{"formula": "C16H6S6", "sg": "C2/c, no. 15", "case": "at 3 GPa", "xc": "HSE06+D3(BJ)", "volume [A^3/atom]": 10.9, "measured": "C16H6S6 (C2/c) at ambient pressure: volume 12.73 Å³/atom (160 K, diffraction)"}
{"formula": "CoMn", "sg": "P-3m1, no. 164", "xc": "PET-OMat-S (machine-learned potential)", "volume [A^3/atom]": 11.8}